Simulation summary

* alumotantite (AlO4Ta): r2SCAN+rVV10 cell volume per atom 9.9 Å³ per atom [observed: volume 10.06 Å³/atom (diffraction)]
* Ba15CdF24O4 [Cm]: PBE0 cell volume per atom 21.1 Å³ per atom